- LaSi2NbO8(100) surface [I-4m2], 10.3 Å film: HSE06@PBE computed direct gap E_g,dir 4.461 eV
- diamond cubic silicon(001) surface, 5.5 Å film, hydrogen-capped: HSEsol computed direct gap E_g,dir 2.725 eV; vs observed: bulk Si (Fd-3m): smallest direct gap 3.48 eV
- GaAlO3(0001) surface [R-3], 13.3 Å film: DFT (PBEsol) computed direct gap E_g,dir 3.749 eV; vs observed: GaAlO3 (alloy, R-3c): band gap 6.45 eV (film, XPS energy-loss onset)
- Bi2Sb2SeTe5 [Cm], freestanding sheet, 2 layers: PBE+D3 computed direct gap E_g,dir 0.487 eV
- SnSi3 [R3m]: r2SCAN meta-GGA computed direct gap E_g,dir 0.547 eV
- cadmoselite (cadmium selenide), (11-20) slab, 4.3 Å film: DFT (PBE) computed direct gap E_g,dir 2.154 eV; vs observed: bulk CdSe (P63mc): band gap 1.7 eV (bulk)
- HfTiO4 [Pmc21]: HSE03 computed direct gap E_g,dir 4.356 eV
- AlN, (11-20) film, about 8 Å thick: DFT (PBEsol) computed direct gap E_g,dir 2.694 eV
- RbLiO(11-20) surface [P63/mmc], 5.1 Å film: PBE+D3(BJ) computed direct gap E_g,dir 1.277 eV
- InGaSe2 [P-3m1]: PBE+D3(BJ) computed direct gap E_g,dir 0.419 eV
- CdAs [Pbca], (010) surface, 3.9 Å film: HSE06@PBE computed direct gap E_g,dir 1.457 eV
- wurtzite magnesium telluride [P63mc]: HSE06@PBE computed direct gap E_g,dir 3.291 eV; vs observed: band gap 3.49 eV (β, wurtzite, direct)
- ZrSiO4 [I-4m2], (100) surface, 3.7 Å film: HSE06@PBE computed direct gap E_g,dir 5.835 eV
- tiemannite (mercury selenide), (110) slab, 10.9 Å film: HSE06 hybrid DFT computed direct gap E_g,dir 1.014 eV; vs observed: bulk HgSe (F-43m): band gap 0.0 eV (zero-gap material)
- thortveitite-type indium germanate(110) surface, 15.9 Å film: HSE06@PBE computed direct gap E_g,dir 3.307 eV; vs observed: bulk In2Ge2O7 (C2/m): band gap 4.43 eV
- CdI2-type MgBr2 [P-3m1], sheet, 3 layers: HSE06@PBE computed direct gap E_g,dir 5.801 eV; vs observed: bulk MgBr2 (P-3m1): band gap 8.2 eV
- SnGeN2 [Ima2]: PBE0@PBE computed direct gap E_g,dir 2.833 eV
- Sn3S4Se2 [C2/m]: PBE+D3(BJ) computed direct gap E_g,dir 1.085 eV
- GeSiO4 [I41md]: DFT-LDA computed direct gap E_g,dir 2.916 eV
- Cd2SeTe [P3m1], (11-20) surface, 4.4 Å film: HSE06@PBE computed direct gap E_g,dir 2.933 eV
- CdCl2 (cadmium chloride) [R-3m], freestanding sheet, 5 layers: PBE+D3 computed direct gap E_g,dir 3.662 eV; vs observed: bulk CdCl2 (R-3m): band gap 6.4 eV (single crystal, near-normal-incidence reflectance)
- alpha-cadmium sulfate(100) surface, 6.6 Å film: DFT (PBE) computed direct gap E_g,dir 3.201 eV
- AlTaO4 (aluminum tantalate) [C2/m]: DFT (PBE) computed direct gap E_g,dir 4.502 eV
- w-indium nitride(11-20) surface, 5.3 Å film: PW91 computed direct gap E_g,dir 0.412 eV; vs observed: bulk InN (wurtzite, P63mc): band gap 0.7 eV (298 K, approximate)
- Ga4Se3S [Cm], freestanding sheet, 1 layer: HSE06@PBE computed direct gap E_g,dir 3.062 eV
- Al4GeO8(001) surface [C2/m], 22.8 Å film: HSE06@PBE computed direct gap E_g,dir 3.993 eV
- CaF2 (calcium fluoride), thin film exposing the (111) face, about 13 Å thick: DFT (PBE) computed direct gap E_g,dir 6.845 eV
- hexagonal potassium antimonide: HSE06@PBE computed direct gap E_g,dir 1.006 eV; vs observed: band gap 1.1 eV (hexagonal, n-type photocathode)
- Ga3Al2As5(100) surface [Imm2], 6.1 Å film: PBE0@PBE computed direct gap E_g,dir 1.827 eV; vs observed: Al0.40Ga0.60As (alloy, F-43m): band gap 1.92 eV (film, 296 K, band-edge photoluminescence peak energy, composition by AES)
- 1T-hafnium diselenide [P-3m1]: PBE0@PBE computed direct gap E_g,dir 2.921 eV; vs observed: smallest direct gap 2.02 eV (1T, reflectivity)
- HgAs2O6 [P-31m]: HSE06@PBE computed direct gap E_g,dir 2.900 eV
- wulfenite (lead molybdate) [I41/a], (001) slab, 6.0 Å film: HSE06@PBE computed direct gap E_g,dir 4.511 eV